Simulation summary

* polar orthorhombic hafnium dioxide (Pca21, #29), (100) face, 10.5 Å film: DFT-LDA ionization energy 7.4 eV
* AgBi4CoHf12 (P-62m, #189): DFT (PBE) ρ 13.13 g/cm3, mean nearest-neighbor separation 2.827 Å, a 7.846 Å, c 7.459 Å, average nearest-neighbor distance around Co (CN = 6) 2.519 Å, average nearest-neighbor distance around Ag (CN = 6) 2.791 Å
* LiPd, (11-20) film, about 10 Å thick, with Zn for the outermost Li: DFT (PBE) (remark: doubtful) electronic density of states near the Fermi level (within about 0.2 eV) 0.331 states/eV per atom
* BaCaGa4P4 (P-3m1), (11-20) surface, 3.9 Å film: r2SCAN meta-GGA calculated electronic band gap 0.9 eV
* MoNbReS8W (Pmm2, #25): GFN1-xTB (tight binding) (remark: doubtful: it relaxed to a cell whose proportions differ from the given one's by over 8%) average volume per atom 17 Å^3/atom
* CaF2 (calcium difluoride) (Fm-3m, #225), neutral vacant calcium site (VCa), 24-atom cell: DFT (PBE) mean outward relaxation of the nearest neighbours around the defect 0.167 Å, maximum change in position of a host atom 0.167 Å
* ZrTiSi2 (Pmc21): optB88-vdW electronic density of states near the Fermi level (within about 0.4 eV) 0.389 states/eV per atom
* ordered Hf0.5Zr0.5Se2 (I-4m2, #119), (100) face, 5.3 Å film: LAK EA 4.8 eV
* ordered SrHf0.5Zr0.5S3 (I4/m, #87): HSE06 hybrid DFT calculated electronic band gap 1.7 eV
* SnSi2Ge3 (Cm), (010) surface, 8.1 Å film, hydrogen-capped: DFT (PBEsol) z_max − z_min of the non-H nuclei in the slab 6.258 Å, d_min (non-H atoms only) 2.341 Å
* MgGeP2 (magnesium germanium diphosphide) (I-42d, #122), (110) face, 6.2 Å film: DFT (PBE) EA 4.7 eV
* ordered Mg0.25Zn0.75I2 (P-3m1, #164): rev-vdW-DF2 average volume per atom 33 Å^3/atom
* CN3Ti4 (R-3m, #166): r2SCAN meta-GGA electronic density of states near the Fermi level (within about 0.4 eV) 0.366 states/eV per atom
* Sb2SeTe2 (R3m, #160), sheet, 3 layers: HSEsol calculated lowest direct bandgap 0.237 eV [measured: bulk Sb2SeTe2 (alloy, R-3m): band gap = 0.24 eV (300 K, infrared transmission)]
* ordered SnSSe0.5Te0.5 (P1, #1), phosphorus atom occupying a sulfur lattice site (PS) (site 4 of 4), 1 in 8: optB88-vdW electronic density of states near the Fermi level (within about 0.4 eV) 0.272 states/eV per atom
* B2 AlRh (Pm-3m, #221), neutral vacant aluminum site (VAl), 32-atom cell: DFT (PBEsol) mean outward relaxation of the nearest neighbours around the defect 0.014 Å, maximum change in position of a host atom 0.058 Å
* AuMgY (P-62m, #189): DFT (PBEsol) average volume per atom 22 Å^3/atom
* Ba2NbO6Ti (Fm-3m, #225): DFT (PBE) (remark: doubtful: it includes the strain energy of another functional's geometry) ΔH_f -3.0 eV/atom
* MoSSe, Cl substituting for Se in a sheet, 12.5% Cl: DFT (PBEsol) (remark: doubtful) net magnetic moment of the simulation cell (spin only) 0.333 μB, highest spin moment of any atom 0.076 μB
* C2HgPbTi4 (P-6m2, #187), neutral vacant titanium site (VTi) (site 2 of 2), 32-atom cell, from the pure elements: MACE-MPA-0 (machine-learned potential) defect formation enthalpy ΔH_f 3.9 eV
* C5Hf3N3Nb5 (Amm2, #38): PET-MAD-S 1.6 (machine-learned potential) average volume per atom 12 Å^3/atom
* AlAs3BGa (P3m1, #156), zinc atom occupying a gallium lattice site (ZnGa), 1 in 9: DFT (PBE) ΔE_sub 0.5 eV
* Au2Bi (Fd-3m), neutral Bi-on-Au antisite, 24-atom cell, Bi-rich: rSCAN (remark: doubtful: it includes the strain energy of another functional's geometry) defect formation enthalpy ΔH_f 1.4 eV
* InN7Sc6 (R-3m, #166), neutral vacant scandium site (VSc) (site 1 of 3), 42-atom cell: DFT-LDA highest spin moment of any atom 0.128 μB
* ordered Sn0.5Ge0.3Si0.2 (Cm, #8): PW91 electronic density of states near the Fermi level (within about 0.4 eV) 0.094 states/eV per atom
* Mo, (111) film, about 8 Å thick, with Fe for the outermost Mo: vdW-DF2 work function φ 4.2 eV
* ω-titanium, (0001) face, 14.9 Å film: r2SCAN meta-GGA electronic density of states near the Fermi level (within about 0.2 eV) 0.833 states/eV per atom
* chalcopyrite silver aluminum ditelluride, tin atom occupying an aluminum lattice site (SnAl), 10% Sn: vdW-DF (remark: doubtful: the moment doesn't fit the electron count, so bands are partly filled on this k-mesh) calculated largest gap near E_F 0.721 eV, calculated highest occupied to lowest unoccupied eigenvalue gap 0.000 eV [measured: undoped AgAlTe2 (chalcopyrite, I-42d): band gap = 2.2 eV]
* TiAl (titanium monoaluminide) (P-3m1, #164), (10-10) face, 7.7 Å film: PET-OMat-S (machine-learned potential) surface energy 1.4 J/m2
* B4Co2Mo (Immm, #71): DFT (PBEsol) electronic density of states near the Fermi level (within about 0.2 eV) 0.261 states/eV per atom
* face-centered cubic palladium, (001) face, 5.9 Å film: rVV10 work function φ 5.4 eV [measured: Pd (Fm-3m): work function = 5 eV (polycrystal, preferred literature value)]
* ordered AlP0.75As0.25 (Cm, #8), neutral vacant phosphorus site (VP) (site 3 of 3), 32-atom cell, from the pure elements: DFT-LDA (remark: doubtful: it includes the strain energy of another functional's geometry) defect formation enthalpy ΔH_f 4.2 eV